Calculations on HfZr3O8 (space group P-4m2) (-2.4% biaxial strain in the (001) plane, other dimensions held) with DFT-HSE06 yield a calculated minimum vertical band gap of 6.005 eV. Calculations on TaNbO5 (space group Cm) (-2.25% isotropic strain within the (001) plane) with DFT-PBE yield a calculated minimum vertical band gap of 3.130 eV. In the lab, BaZrO3 (cubic perovskite, Pm-3m) at ambient pressure shows a smallest direct gap of 4.89 eV (UV-visible transmittance). With RPBE, we obtain for cubic barium zirconium oxide (6 GPa) a calculated minimum vertical band gap of 3.485 eV. With DFT-PBE, we obtain for KInTe2 (space group I4/mcm) (+4.5% biaxial strain parallel to (110), zero out-of-plane strain) a calculated minimum vertical band gap of 1.240 eV. With DFT-PBE, we obtain for HfGePbO6 (space group P2) a calculated minimum vertical band gap of 2.097 eV. Calculations on WMoO6 (space group Cmm2) (+3% strain along the [001] axis, no transverse cell relaxation) with rSCAN yield a calculated minimum vertical band gap of 1.221 eV. Calculations on AsPF10 (space group P-1) with PBE0@PBE yield a calculated minimum vertical band gap of 7.317 eV. Calculations on α-trigermanium tetranitride (+1.2% [0001] uniaxial strain) with HSE06@PBE yield a calculated minimum vertical band gap of 3.745 eV. Calculations on MoSeTe (space group P-6m2) (+2.4% biaxial strain in the (0001) plane, other dimensions held) with HSE03 yield a calculated minimum vertical band gap of 0.537 eV. As measured, GeO2 (rutile, P42/mnm) at ambient pressure has a band gap of 4.68 eV (10 K, optical absorption). With DFT (LDA), we obtain for rutile GeO2 (space group P42/mnm) (at 5 GPa) a calculated minimum vertical band gap of 1.765 eV. With PBE0@PBE, we obtain for HfZrC2O8 (space group I-4m2) (1.5 GPa) a calculated minimum vertical band gap of 7.718 eV. Calculations on Os2GaP (space group P2_1) with DFT-PBE yield a calculated minimum vertical band gap of 0.294 eV.